Computed values

Task: estimate the HSE result for alpha-cristobalite-like CO2 (P41212).
Answer: calculated band gap Eg 8.86 eV

Measurements on unstrained CdS (F-43m) find a volume of 24.81 Å³/atom (diffraction).
Q: What does PET-MAD-S 1.6+D3(BJ) (machine-learned potential) give for hawleyite (CdS) ((111)-plane biaxial strain: +1.5%)?
A: The atomic volume is 25.3 Å³ per atom.

Q: What does GGA-PBE give for orthorhombic TaNi3?
A: The longest Ta bond length in the first coordination shell is 2.641 Å.

Task: estimate the SevenNet-0 (machine-learned potential) result for ordered AlSe0.5S0.5 (Pmn21) (remark: doubtful: it relaxed to a cell whose proportions differ from the given one's by over 8%).
Answer: K0 19 GPa

In the lab, Bi2 Ge1 Te4 (R-3m) at ambient pressure shows a volume of 29.61 Å³/atom (diffraction).
Task: estimate the rVV10 result for Bi2 Ge1 Te4 (R-3m) (at 2 GPa).
Answer: atomic volume 32.3 Å³ per atom

Q: What does r²SCAN+D3(BJ) give for Pt1 S4 W1 (P-6m2)?
A: The atomic volume is 18.7 Å³ per atom.

Q: What does PBEsol+D3(BJ) give for Sr3PBi (Pm-3m)?
A: The atomic volume is 35.5 Å³ per atom.

Task: estimate the GGA-PBE result for Ir2 Pd1 (I4/mmm) (-4.5% strain applied along the [001] axis).
Answer: a-axis lattice constant 2.799 Å, c-axis length 11.16 Å, mass density 18.65 g/cm³, mean nearest-neighbour distance 2.680 Å, shortest Ir–neighbor distance in the first coordination shell 2.644 Å and longest Ir bond length in the first coordination shell 2.799 Å

Q: What does optB86b-vdW give for O8 Sc1 Si2 Ta1 (I-4m2) (-1% strain applied along the [001] axis)?
A: The calculated band gap Eg is 3.59 eV.

Task: estimate the GGA-PBE result for a sheet of PbO (+0.5% biaxial strain in its plane).
Answer: total energy per atom referenced to zero strain 0.244 meV atom⁻¹ and average in-plane stress σ2D (+ tensile, − compressive) 0.262 N/m

In experiments on unstrained ZnO (P63mc), the volume is 11.90 Å³/atom (293 K, diffraction).
Q: What does GGA-PBEsol give for B1 ZnO ((110)-plane biaxial strain: -1%)?
A: The atomic volume is 9.6 Å³ per atom.

Q: What does GGA-PBE give for a 2D sheet of Mn2 S2 Se1?
A: The N(E) within ~0.2 eV of EF is 0.468 states/eV per atom and the max. atomic spin moment ms is 3.768 μB.

Task: estimate the r²SCAN result for Al1 As1 In1 P1 (Pm) (+3% strain applied along the [010] axis).
Answer: atomic volume 24.5 Å³ per atom

Q: What does PET-OMAD-S (machine-learned potential) give for ordered AlAs0.5Sb0.5 (R3m)?
A: The lowest optical phonon frequency at Γ (imaginary shown as negative) is 57.48 cm^-1.

Task: estimate the WC result for Mg1 S2 Se1 Zn2 (P3m1) (at 2 GPa).
Answer: calculated minimum vertical band gap 1.665 eV

Q: What does GGA-PBE give for Au1 Zn3 (Pm-3m) (same cell size and shape as AuCu3)?
A: The average vF is 12.92 10⁵ m/s, the Drude plasma energy ħω_p averaged over directions is 9.215 eV and the mean ρ0 × λ over crystal directions is 8.485 10⁻¹⁶ Ω m².

Q: What does optB88-vdW give for Pb2SnSe3 (Cmcm) (remark: doubtful: it includes the strain energy of another functional's geometry)?
A: The formation energy is -0.54 eV per atom.

Task: estimate the PET-MAD-S 1.6 (machine-learned potential) result for In7 Sb1 (P-6m2) (remark: without LO-TO splitting).
Answer: top zone-centre optical mode 109 cm^-1

Task: estimate the GGA-PBEsol result for Al2 Nb1 Ni1 (Fm-3m) (at 4.5 GPa).
Answer: atomic volume 13.8 Å³ per atom

When unstrained LiNbO3 (R3c) is measured, the optical gap is 3.7 eV (single crystal).
Q: What does HSE06@PBE give for paraelectric LiNbO3 (R-3c) ((0001) biaxial strain, ε∥ = +3%, ε⊥ = 0)?
A: The calculated band gap Eg is 4.43 eV.

Task: estimate the PET-OMat-S (machine-learned potential) result for CoPd3Ge2Si2 (Pm).
Answer: K0 141 GPa

Q: What does DFT-LDA give for YScN2 (Cm)?
A: The energy difference ΔE with respect to the C2/m ordered configuration is -14.01 meV atom⁻¹.

Q: What does GGA-PBEsol give for ordered Hf0.5Zr0.5O2 (P-4m2) (remark: without LO-TO splitting)?
A: The top zone-centre optical mode is 665 cm^-1.

Q: What does GGA-PBEsol give for ordered Ta0.5Nb0.5Co3 (P4/mmm) (+4.5% strain applied along the [001] axis)?
A: The a-axis lattice constant is 3.538 Å, the c-axis length is 7.493 Å, the mass density is 11.11 g/cm³, the mean nearest-neighbour distance is 2.501 Å, the shortest Nb–neighbor distance in the first coordination shell is 2.501 Å and the longest Nb bond length in the first coordination shell is 2.575 Å.

Q: What does r²SCAN+rVV10 give for alpha-GeTe (R3m) ((0001)-plane biaxial strain: +3%)?
A: The total energy per atom referenced to zero strain is 14.15 meV atom⁻¹ and the average of the two in-plane principal stresses (tension taken as positive) is 2.712 GPa.

Q: What does GGA-PBE give for LaLuO3 (P3m1)?
A: The lowest optical phonon frequency at Γ (imaginary shown as negative) is 93.94 cm^-1, the ⟨ε∞⟩ is 4.499, the isotropically averaged refractive index n(λ → ∞) is 2.121 and the ne − no is -0.043.

Task: estimate the r²SCAN result for Co1 Fe1 Ni2 (Pmma).
Answer: calculated band gap Eg 0.00 eV

Q: What does PBE+D3(BJ) give for ordered GaSe0.25S0.75 (P3m1) (at 1 GPa)?
A: The calculated minimum vertical band gap is 1.391 eV.

When Cd1 O3 Sn1 (Pnma) is measured, the optical gap is 3.0 eV (at an unstated temperature).
Q: What does PBE0@PBE give for Cd1 O3 Sn1 (R32)?
A: The calculated band gap Eg is 2.63 eV.

Q: What does GGA-PBE give for Al2 La1 O6 Y1 (R32) ((0001)-plane biaxial strain: -1.5%)?
A: The a-axis lattice constant is 5.282 Å, the c-axis length is 13.10 Å, the mass density is 5.947 g/cm³, the mean nearest-neighbour distance is 1.985 Å, the shortest O–neighbor distance in the first coordination shell is 1.890 Å and the longest O bond length in the first coordination shell is 1.912 Å.

Q: What does GGA-PBEsol give for Mo2 Si6 W1 (C222) ((010)-plane biaxial strain: +1%)?
A: The total energy per atom referenced to zero strain is 4.105 meV atom⁻¹ and the average of the two in-plane principal stresses (tension taken as positive) is 5.138 GPa.

Task: estimate the GGA-PBE result for hP12-WB2 (P63/mmc) ((10-10) biaxial strain, ε∥ = +1%, ε⊥ = 0).
Answer: N(E) within ~0.4 eV of EF 0.293 states/eV per atom, total energy per atom referenced to zero strain 4.552 meV atom⁻¹ and average of the two in-plane principal stresses (tension taken as positive) 7.856 GPa